[r²SCAN] MnNi3Cu [C2]: Js = 1.17 T, spin polarization P at the Fermi energy = -61 %
[r²SCAN] Mg2PtAl6 [P-3m1]: interband ε2 at 3 eV = 18, interband ε2 at 5 eV = 4.4
[r²SCAN] hashemite (BaCrO4): distance to the convex hull = 0.0 meV/atom, E_coh per atom = 5.40 eV atom⁻¹, theoretical density = 4.55 g/cm3 [lab value: density 4.5 g/cm³ (288 K, printed as specific gravity)]
[r²SCAN] CsAlAs2O7 [P-1]: electron density-of-states effective mass = 0.49 m_e, effective DOS Nc (T = 300 K) = 8.5e+18 per cm³, energy separation between the two lowest conduction bands = 1.42 eV, mh* = 6.0 m_e, hole density-of-states effective mass = 8.0 m_e, Nv at 300 K = 5.7e+20 per cm³
[r²SCAN] Y3AgGa2 [P-3m1]: absorption cross section per unit volume of a small sphere in water from 400 to 700 nm = 15 μm²/μm³, absorption cross section per unit volume of a small sphere in water from 700 to 1350 nm = 5.0 μm²/μm³
[r²SCAN] tetragonal PdPt2Rh6 [P42/mnm]: cell volume per atom = 14 A^3/atom
[r²SCAN] tetragonal GaHf2Ru5Si2 [P4/mbm]: Re(ε) at 633 nm = 14, Im(ε) at 633 nm = 20
[r²SCAN] hexagonal B10H10Li2 [P6422]: distance to the convex hull = 63 meV/atom, E_coh per atom = 4.31 eV atom⁻¹, theoretical density = 1.05 g/cm3
[r²SCAN] orthorhombic LaMg2Pt [Cmcm]: cell volume per atom = 23 A^3/atom
[r²SCAN shifted to the HSE06 gap] monoclinic InLa2O6Rb3 [C2/m]: refractive index at 589 nm normal to the ab plane = 1.85, na(589 nm) = 1.94, n (E ∥ b, λ = 589 nm) = 1.94
[r²SCAN+U shifted to the HSE06 gap] triclinic CrF6Pd [P-1]: long-wavelength refractive index = 1.97, electronic part of the relative permittivity (εel) = 3.89, 589 nm refractive index = 2.25, long-wavelength refractive-index anisotropy = 0.150, birefringence value (Δn) at λ = 589 nm = 0.402, photon energy hν at the 1 per micron onset of direct absorption = 2.34 eV
[r²SCAN+rVV10] Al2Si2O5(OH)4 [Cc]: first-order pressure coefficient of the electronic gap = 58.6 meV/GPa, calculated V(dE_g/dV) = -2.98 eV, calculated volume deformation potential of the minimum direct band gap = -2.13 eV, modulus of hydrostatic compression = 50.8 GPa [lab value: Al2Si2O5(OH)4 (P1): bulk modulus 66.39 GPa (powder, synchrotron X-ray diffraction in a diamond anvil cell to 3 GPa)]
[r²SCAN+rVV10] triclinic C10H8CoN2O6V2 [P-1]: dNN(H–C) = 1.08 Å, dNN(N–C) = 1.34 Å, nearest-neighbour spacing d(C–C) = 1.38 Å, dNN(V–O) = 1.61 Å, dNN(Co–O) = 1.92 Å
[r²SCAN+rVV10] KNaZrSe3 [C2/c]: mh* at 5° from [10−1] = 0.51 m_e, mh* at 4° from [101] = 1.1 m_e, effective mass of holes in the b direction = 1.2 m_e
[r²SCAN] orthorhombic AgBaS3Sc [Pnma]: cell volume per atom = 23 A^3/atom
[r²SCAN] tetragonal Cu4Ga3PdY2 [P-4m2]: ωp = 4.88 eV, root-mean-square Fermi velocity = 5.18 ×10⁵ m/s, product of electrical resistivity ρ and carrier mean free path λ = 11.7 ×10⁻¹⁶ Ω m², lowest free-carrier plasma energy = 3.26 eV, largest intraband plasma frequency = 5.52 eV, resistivity × MFP along the best axis = 9.23 ×10⁻¹⁶ Ω m²
[r²SCAN] hexagonal RuTa3Zr2 [P63/mmc]: bare conduction-electron plasma energy Ep = 3.10 eV, unscreened plasma energy (minimum over polarisation directions) = 2.66 eV, lowest plasmon energy = 18.84 eV, LSPR quality factor −ε′/ε″ (λ = 633 nm) = 0.25, percentage of solar radiation absorbed by an opaque slab = 38 %, luminous transmittance T_lum for a 10 nm thin film = 18 %
[r²SCAN] monoclinic AgGaZn4 [C2/c]: ωp = 6.83 eV, root-mean-square Fermi velocity = 10.7 ×10⁵ m/s, product of electrical resistivity ρ and carrier mean free path λ = 12.2 ×10⁻¹⁶ Ω m², lowest free-carrier plasma energy = 6.23 eV, largest intraband plasma frequency = 7.77 eV, resistivity × MFP along the best axis = 9.75 ×10⁻¹⁶ Ω m²
[r²SCAN] monoclinic Co2FePt6 [C2/m]: principal component of the electric field gradient at the iron site = -1.75 ×10²¹ V/m², asymmetry parameter of the electric field gradient at Fe = 0.68, principal component of the electric field gradient at the cobalt site = -3.48 ×10²¹ V/m², asymmetry parameter of the electric field gradient at Co = 0.73, abs(CQ) for Co = 35.3 MHz, highest pure quadrupole resonance frequency of cobalt = 7.13 MHz
[r²SCAN] hexagonal NiSbZr [P-6m2]: principal component of the electric field gradient at the zirconium site = -0.99 ×10²¹ V/m², asymmetry parameter of the electric field gradient at Zr = 0.00, abs(CQ) for Zr = 4.19 MHz, highest pure quadrupole resonance frequency of zirconium = 1.26 MHz, principal component of the electric field gradient at the nickel site = -3.04 ×10²¹ V/m², asymmetry parameter of the electric field gradient at Ni = 0.00
[r²SCAN] CsTl2InF6 [R-3m]: mn* parallel to the (001) plane = 0.69 m_e, electron mass parallel to the c-axis = 0.83 m_e
[r²SCAN+rVV10] monoclinic BiHgS4Sb [C2/m]: number of 6s electrons per bismuth atom in filled states = 2.0, normalized first moment of the occupied Bi 6s projected density of states about the VBM = -9.93 eV, number of 6p electrons per bismuth atom in filled states = 2.2, number of 5d electrons per mercury atom in filled states = 9.9, normalized first moment of the occupied Hg 5d projected density of states about the VBM = -6.63 eV, number of 5s electrons per antimony atom in filled states = 1.9
[r²SCAN] monoclinic AgAlCu [P21/m]: Cu 3d projected DOS at the Fermi level (states/eV per Cu atom) = 0.084, Ag 4d projected DOS at the Fermi level (states/eV per Ag atom) = 0.054, Al 3p projected DOS at the Fermi level (states/eV per Al atom) = 0.35
[r²SCAN + spin-orbit coupling] hexagonal CuRbTe [P-6m2]: energy separation of the spin-split valence bands = 0.00 meV, conduction-electron spin splitting = 0.00 meV
[r²SCAN+rVV10] triclinic C12H14O4S3 [P-1]: number of 3p electrons per sulfur atom in filled states = 2.4, normalized first moment of the occupied S 3p projected density of states about the VBM = -5.36 eV
[r²SCAN] rhombohedral C2CrV [R-3m]: absorption cross section per unit volume of a small sphere in water from 400 to 700 nm = 12 μm²/μm³, absorption cross section per unit volume of a small sphere in water from 700 to 1350 nm = 3.8 μm²/μm³
[r²SCAN+U] Li2NiBr4 [Cmmm]: valence-band separation Ev1 − Ev2 within the VBM spin channel = 0.06 eV
[r²SCAN+rVV10] monoclinic CrSbTe4 [C2/m]: normalized first moment of the occupied Te 5s projected density of states about EF = -11.02 eV, number of 5p electrons per tellurium atom in filled states = 4.2, normalized first moment of the occupied Te 5p projected density of states about EF = -2.61 eV
[HSE06] tetragonal Cl4LaLi [I41/a]: calculated minimum direct band gap = 6.32 eV, calculated band gap including spin-orbit coupling = 6.11 eV
[HSE06] triclinic Fe2IrO8Sr [P-1]: calculated minimum direct band gap = 0.90 eV
[r²SCAN] hexagonal Nb4S8Ta [P63/mmc]: bulk resistivity times mean free path along the axis where the product is largest = 113 ×10⁻¹⁶ Ω m², degree of spin polarization of the current = 18 %
[r²SCAN+U] trigonal AgCrF6Ni [P-31c]: heat of formation = -2.4 eV atom⁻¹